Computed values

## Pb2Si3C4Ge [R3m]
LDA results
cell volume per atom: 15.0 Å³/atom

## Ti2CoAl [P4/mmm]
EAM (force field) results
remark: doubtful: it relaxed to a cell whose proportions differ from the given one's by over 8%
lowest q = 0 optical phonon frequency ν_opt (minus sign if imaginary): 166.5 cm⁻¹

## InAlSb2 [R3m]
PET-OMat-S (machine-learned potential) results
cell volume per atom: 33.2 Å³/atom

## GdAg3B [Pm-3m]
MACE-MPA-0 (machine-learned potential) results
polycrystalline longitudinal elastic wave velocity v_l: 3.519 km s⁻¹
v_t (polycrystal): 1.645 km s⁻¹
Debye temperature (elastic): 206.8 K

## Cs2Pb2Cl3I3 [Pmm2], pressurized to 1.5 GPa
PBE results
cell volume per atom: 41.8 Å³/atom

## RuNiAl2 [P4/mmm]
PBE results
cell volume per atom: 12.9 Å³/atom

## Sc2InAlN4 [Cm], pressurized to 10 GPa
PBE results
d_max from N to its first coordination shell: 2.322 angstrom
relative volume variation: -4.582 %

## KCdCl3 (potassium trichlorocadmate) [Pm-3m]
optB88-vdW results
electron effective mass m*: 0.23 m0

## InScN2 [P3m1], -1% uniaxial deformation along [1-100]
rev-vdW-DF2 results
electron effective mass m*: 0.20 m0

## Sn3Pb3Si2 [Pmm2], pressurized to 1 GPa
r²SCAN results
near-Fermi-level density of states (DOS, window half-width ≈ 0.2 eV): 0.151 states/eV per atom

## GaAl6SbAs6 [Cm]
PET-MAD-S 1.6 (machine-learned potential) results
shear modulus (VRH average): 37.76 GPa
Young's modulus (Voigt–Reuss–Hill average): 94.68 GPa
ν (Hill average): 0.254
Vickers hardness H_V from an empirical formula: 5.701 GPa
polycrystalline longitudinal elastic wave velocity v_l: 5.346 km s⁻¹
v_t (polycrystal): 3.071 km s⁻¹

## Ti2SnGeO8 [Cmm2], with the lattice vectors of Si2SnGeO8
LDA results
electron effective mass m*: 1.08 m0

## Ag2CuIn [P3m1], +2.25% shear strain between [11-20] and [0001]
rev-vdW-DF2 results
near-Fermi-level density of states (DOS, window half-width ≈ 0.2 eV): 0.297 states/eV per atom
mean carrier speed at the Fermi energy: 10.39 10⁵ m/s
total energy per atom referenced to zero strain: 0.807 meV atom⁻¹
τ: 0.634 GPa

## B1 lead sulphide
PET-OMAD-S (machine-learned potential) results
remark: without LO-TO splitting
highest-frequency Γ mode without LO–TO splitting: 71 cm⁻¹
experimental value: highest zone-centre phonon = 65 cm⁻¹ (at 300 K)

## Ge2SSe, two-dimensional crystal, strained -1% along both in-plane axes
PBE results
E_vac − E_VBM: 4.61 eV

## In3GaPSb2As [Pmm2], -2% uniaxial deformation along [001]
PBE+D3 results
total energy per atom referenced to zero strain: 1.738 meV atom⁻¹
applied uniaxial stress (σ > 0 for tension): -0.879 GPa

## Hf2SnTiO8 [I-42m]
HSE06 results
computed minimum direct band gap: 3.790 eV

## TiGe [R-3m]
PBE results
near-Fermi-level density of states (DOS, window half-width ≈ 0.2 eV): 0.882 states/eV per atom

## TiO2 (titania) [I4_1/amd], with the lattice vectors of HfO2
PBEsol results
mean nearest-neighbour (NN) spacing: 2.067 angstrom
mean Ti-site bond distance (CN = 6): 2.073 angstrom

## Ge2HfTiO6 [Fm-3m]
MACE-MPA-0 (machine-learned potential) results
remark: without LO-TO splitting
highest-frequency Γ mode without LO–TO splitting: 850 cm⁻¹

## AsPSeTe2 [R3m]
PET-OMAD-S+D3(BJ) (machine-learned potential) results
bulk modulus B: 56 GPa

## KLaPdO3 [C2/m], -0.8% biaxial strain in the (010) plane
PBE results
cell volume per atom: 16.3 Å³/atom
experimental value: unstrained KLaPdO3 (C2/m): volume = 15.97 Å³/atom (294 K, diffraction)

## Ge2BiSbTe5 [R3m], (0001) plane strained biaxially by -1.5%
rev-vdW-DF2 results
cell volume per atom: 30.7 Å³/atom

## BaSrTi2O6 (BST 50/50) [Amm2], -1.5% uniaxial deformation along [001]
PBE results
d_max from Sr to its first coordination shell: 2.976 angstrom
strain averaged over the two transverse directions: 0.339 %